DFT results

| Formula | Space group | Theory | Cell volume per atom [Å^3/atom] | lab value |
|---|---|---|---|---|
| CaMgSn | P6₃mc | r2SCAN | 26.7 | CaMgSn (Pnma): volume 26.68 Å³/atom (diffraction) |